Calculated properties

CuFe7 (space group Fm-3m) by r2SCAN -> mean atomic volume 12 A^3/atom
Cl2Ti (space group Fmm2), +1% biaxial strain in the (010) plane by HSE06+D3 -> a 3.254 Å, cell parameter along the b axis 12.77 Å, c-axis length 5.624 Å, density 3.377 g/cm³, nearest-neighbor distance averaged over all atoms 2.442 Å, minimum first-shell distance around Ti 2.442 Å [lab value: unstrained Cl2Ti (C6, P-3m1): density = 3.13 g/cm³]
P4SSc6Se (space group C2), on the lattice of Sc6As4SeS by vdW-DF3-opt1 -> density of states within about 0.4 eV of the Fermi energy 0.348 states/eV per atom
In4NAsSb2 (space group P3m1) by PET-OMat-S (machine-learned potential) -> min. optical phonon freq. at Γ (imag. as negative) 21.71 cm-1
HfCo2P2 (space group P-3m1) by LDA -> density of states within about 0.2 eV of the Fermi energy 0.795 states/eV per atom
BrO2U (space group Cmcm) by optB86b-vdW+U -> mean atomic volume 21 A^3/atom [lab value: volume = 20.63 Å³/atom (diffraction)]
KN5O2Si (space group P21/c) by PBEsol -> compression modulus 14 GPa
fcc Ar (space group Fm-3m), at 3 GPa by r2SCAN+D3(BJ) -> electron effective mass 0.49 m_e [lab value: Ar (solid, Fm-3m) at ambient pressure: electron mass = 0.45 m_e (from Wannier series of methyl iodide impurity, impurity absorption spectra)]